Calculated properties

Crystal & Space group & Case & observed & Theory & Remark & Result \\
\hline
Pb$_2$ZrTiO$_6$ (PZT 50/50) & R3m, rhombohedral & -0.5% equibiaxial strain in (0001) & - & DFT-PBE & - & calculated band gap 2.68 eV \\
Cl6 Rb2 Ta1 & Fm-3m, cubic & - & - & PET-OMat-S (machine-learned potential) & - & frequency of the lowest Γ-point optical mode (negative values denote imaginary frequencies) 24.85 cm-1 \\
AgSbSe$_2$ (silver antimony selenide) & P3m1, trigonal & P = 4 GPa & - & AM05 & - & average volume per atom 26.8 Å3/atom \\
Co1 Fe1 Si4 & R-3m, rhombohedral & +1.2% equibiaxial strain in (0001) & - & DFT-PBE & doubtful & energy relative to the unstrained structure 2.888 meV/atom \\
cubic BTO & Pm-3m, cubic & -0.8% equibiaxial strain in (001) & unstrained BaTiO3 (Pm-3m): volume = 12.86 Å³/atom (diffraction) & revPBE & - & average volume per atom 13.1 Å3/atom \\
As2 Ca1 Ga2 & R-3m, rhombohedral & - & - & DFT-PBE & - & average volume per atom 23.7 Å3/atom \\
F1 Mn6 O11 & Amm2, orthorhombic & - & - & PBE+U & - & largest atomic spin magnetic moment 3.630 μ_B \\
Co1 Fe4 Ni2 Pd1 & Amm2, orthorhombic & +4.5% equibiaxial strain in (001) & - & DFT-PBE & - & calculated band gap 0.00 eV \\